DFT results

According to r2SCAN+D3(BJ), GaSb (R-3m) (uniaxial ε_[0001] = +2%, ε⊥ = 0) (remark: doubtful: the gap is so narrow that the bands may be crossed or inverted) has a calculated smallest direct gap of 0.061 eV. When unstrained GaSb (zincblende, F-43m) is measured, the band gap is 0.7 eV (300 K).
At the DFT (r2SCAN) level, BBaF2GaO3 (P63/m) shows a formation energy of -3.1 eV per atom.
According to PET-OMat-S (machine-learned potential), tetragonal Si2Y (uniaxial [100] strain of -1.5%) has a volume of 19 Å³ per atom. Experiment gives unstrained Si2Y (P6/mmm) a volume of 17.71 Å³/atom (diffraction).
According to r2SCAN+D4, Cu2O2Sr (I41/amd) (uniaxial ε_[001] = +2%, ε⊥ = 0) has a static dielectric constant of 13.